Simulation summary

Formula; Space group; System; Functional; Remark; Result; experimental value
orthorhombic SiTe; Cmc21; -; rVV10; -; softest optical mode frequency at q = 0 (negative if unstable) 56.63 1/cm; -
orthorhombic WNb; Cmme; -; r²SCAN; -; bulk modulus B_0 238 GPa; -
tetragonal GeS2; I-42d; under 2 GPa; r²SCAN; -; "softest optical mode frequency at q = 0 (negative if unstable) 111.3 1/cm; average κ_L at room temperature 6.886 W m⁻¹ K⁻¹; lattice contribution to the thermal conductivity normal to the c axis at room temperature 5.445 W m⁻¹ K⁻¹; lattice thermal conductivity parallel to c (300 K) 9.769 W m⁻¹ K⁻¹; lattice thermal conductivity (κ_xx + κ_yy + κ_zz)/3 at room temperature with one isotope per element 7.108 W m⁻¹ K⁻¹"; -
Ba3Sr3Zn2; Immm; -; WC; -; "density of electronic states g(E) within roughly 0.4 eV on either side of the Fermi level 0.931 states/eV per atom; ΔH_mix relative to Sr3Zn (P4/mmm) and Ba3Zn (P4/mmm) -2.063 meV per atom"; -
orthorhombic Pt2Ta; Immm; under 12 GPa; HSE; -; "density of electronic states g(E) within roughly 0.2 eV on either side of the Fermi level 0.391 states/eV per atom; mean Fermi velocity ⟨v_F⟩ 7.914 10⁵ m/s"; -
hexagonal CuCaGe; P-6m2; -; LDA; -; V/N 18.2 Å^3/atom; CuCaGe (Pna21): volume = 19.46 Å³/atom (diffraction)
tetragonal Rb3CsSe2; P-4m2; -; GGA-PBEsol; -; E_form -1.06 eV atom⁻¹; -
monoclinic MoCa2O5; C2; -; LDA+U; doubtful; electron effective mass m* 3.04 m_e; -
tetragonal CuCaN; P42/mmc; -; PET-MAD-S 1.6 (machine-learned potential); -; E_form -0.67 eV atom⁻¹; -
tetragonal KrCl2; P42/mnm; -; evGW0@r2SCAN; -; calculated minimum direct band gap 8.078 eV; -
V3CN2; Amm2; -; GGA-PBEsol; -; V/N 9.2 Å^3/atom; -
orthorhombic NaNO2; Imm2; under 2.5 GPa; PET-OMat-S (machine-learned potential); -; V/N 12.7 Å^3/atom; NaNO2 (Imm2) at ambient pressure: volume = 13.83 Å³/atom (diffraction)